DFT results

formula, symmetry, system, observed, method, remark, result
In2GaAlN4, Cm, -2% uniaxial strain along [100], -, PBE, -, computed minimum direct band gap 0.766 eV
cubic Pd, Fd-3m, -, Pd (Fm-3m): volume = 14.75 Å³/atom (diffraction), WC, -, V/N 16 Å³ per atom
tetragonal SnCdTl2Te4, I-42m, -, -, HSE06@PBE, -, computed bandgap energy 0.9 eV
orthorhombic TaScB4, Pmmm, "(001) biaxial strain, ε∥ = -1.5%, ε⊥ = 0", -, PET-OMAD-S (machine-learned potential), -, E(ε) − E(0) 7.757 meV per atom; mean in-plane stress σ∥ (positive = tensile) -9.479 GPa
tetragonal Cu2LaBaO6, P4/mmm, -, -, r²SCAN, -, enthalpy of formation -1.9 eV/atom
tetragonal Co2VTa, P4/mmm, -, -, PET-OMat-S (machine-learned potential), -, bulk modulus B 190 GPa
zinc-blende HgSe, F-43m, +3% (001) biaxial strain, -, Stillinger-Weber (force field), -, frequency of the lowest Γ-point optical mode (negative values denote imaginary frequencies) 209.6 cm^-1
tetragonal TaRuBa2O6, P4/mmm, -, -, PBEsol, -, largest local magnetic moment (spin contribution) 0.481 μ_B
orthorhombic CaS3, Pmm2, -, -, PBEsol, doubtful, DOS near EF (about ±0.2 eV) 0.158 states/eV per atom
tetragonal LaCsSb2O7, P4/mmm, -, -, SevenNet-l3i5 (machine-learned potential), without LO-TO splitting, highest Γ-point phonon frequency 804 cm^-1
orthorhombic BiLi2SbTe4, Pmma, -, -, r²SCAN, -, V/N 29 Å³ per atom
tetragonal TaLuO4, P-4m2, -, -, r²SCAN, -, enthalpy of formation -3.4 eV/atom
LaScAl2O6, Imm2, -, -, LDA, -, V/N 10 Å³ per atom
Sc3NiO6, Cmc21, -, -, PBE+U, -, magnetic moment 0.3 Bohr magnetons per atom
Nb5As6, P63/mcm, -, -, PBEsol, -, enthalpy of formation -0.4 eV/atom
monoclinic Ti2Zr2Si3Ge, Pm, +1.2% (100) biaxial strain, -, PBE, -, DOS near EF (about ±0.2 eV) 0.375 states/eV per atom; E(ε) − E(0) 3.640 meV per atom; mean in-plane stress σ∥ (positive = tensile) 2.945 GPa
SiTeO4, Cmmm, -, -, PBEsol, doubtful: the gap is so narrow that the bands may be inverted, harmonic mean of the directional hole effective masses 0.500 m_0
cubic Ni2CdO4, Fd-3m, -0.75% (110) biaxial strain, -, PBEsol, -, DOS near EF (about ±0.4 eV) 0.544 states/eV per atom; spin polarisation near the Fermi level 69.28 %; largest local magnetic moment (spin contribution) 0.727 μ_B; E(ε) − E(0) 0.876 meV per atom; mean in-plane stress σ∥ (positive = tensile) -1.590 GPa
monoclinic SbGaAlN3, Cc, -, -, SevenNet-0+D3(BJ) (machine-learned potential), -, V/N 13 Å³ per atom
corundum-type In2O3, -, +1% (0001) biaxial strain, "unstrained In2O3 (α, corundum, R-3c): a = 5.487, c = 14.51 Å, density = 7.3115 g/cm³", PBE, -, lattice parameter a 5.636 Å; c 14.62 Å; density ρ 6.875 g/cm^3; average nearest-neighbor distance ⟨dNN⟩ 2.169 Å; shortest In nearest-neighbour distance 2.169 Å; longest In–X distance (X = first-shell neighbor) 2.298 Å
monoclinic PtRuNa4Sb4, C2/m, uniaxially strained by +1.5% along [010], -, r²SCAN, -, longest Ru–X distance (X = first-shell neighbor) 3.044 Å
rhombohedral Cd2GeSiO6, R3, -, -, PBE, -, CBM effective mass 0.22 m_0
hexagonal HgS, P6_3mc, P63mc configuration 1 prior to optimization, "HgS (cinnabar, P3121): density = 8.176 g/cm³ (298 K, artificial)", r²SCAN, -, lattice parameter a 4.200 Å; c 34.29 Å; density ρ 7.377 g/cm^3; average nearest-neighbor distance ⟨dNN⟩ 2.571 Å; shortest Hg–X distance (X any atom) 2.571 Å
MgSnGe2O4, I4mm, at 2 GPa, -, r2SCAN0, -, computed minimum direct band gap 2.930 eV